Computed values

PET-OMat-S (machine-learned potential) predicts that tetragonal ZrNbP (#139) (remark: without LO-TO splitting) has a highest-frequency Γ mode without LO–TO splitting of 329 cm^-1.
DFT (PBEsol) gives tetragonal WRuIr2 (#119) (with the lattice vectors of WRuNi2) (remark: without LO-TO splitting) a highest-frequency Γ mode without LO–TO splitting of 256 cm^-1.
As measured, In0.4Ga0.6As (alloy, F-43m) has a highest zone-centre phonon of 260 cm⁻¹ (far-infrared reflectivity). DFT (PBEsol) gives tetragonal ordered In0.4Ga0.6As (#119) (remark: without LO-TO splitting) a highest-frequency Γ mode without LO–TO splitting of 260 cm^-1.
r2SCAN meta-GGA predicts that KTlPb2Br6 (R3) (on the lattice of KTlSn2Br6) (remark: without LO-TO splitting) has a highest-frequency Γ mode without LO–TO splitting of 148 cm^-1.
HSE06 hybrid DFT predicts that tetragonal Ag2CuSbTe4 (#121) (remark: without LO-TO splitting) has a highest-frequency Γ mode without LO–TO splitting of 185 cm^-1.
PET-OMAD-S (machine-learned potential) predicts that double perovskite Ba2ScTaO6 (Fm-3m) (remark: without LO-TO splitting) has a highest-frequency Γ mode without LO–TO splitting of 794 cm^-1.
HSE06 hybrid DFT gives Pd2InHf (P4/mmm) (on the lattice of Pd2InAl) (remark: without LO-TO splitting) a highest-frequency Γ mode without LO–TO splitting of 183 cm^-1.
DFT (PBEsol) gives trigonal In4Ga2As3Sb3 (#156) (+1% axial strain along [1-100] at fixed cross-section) (remark: without LO-TO splitting) a highest-frequency Γ mode without LO–TO splitting of 239 cm^-1.